## cobalt distannide (#225), ε_biax = -0.5% in the (001) plane
SCAN+rVV10 results
V/N: 18.9 Å3/atom
expt.: unstrained CoSn2 (I4/mcm): volume = 18.42 Å³/atom (diffraction)

## Cs3RbTeHI (#107)
PBEsol results
K0: 11 GPa

## ordered Ga0.75Al0.25P0.5As0.5 (#25)
GFN1-xTB (tight binding) results
V/N: 22.7 Å3/atom

## SnHg4Se5 (#82), keeping the SnCd4Se5 lattice
B3LYP results
computed minimum direct energy gap: 1.800 eV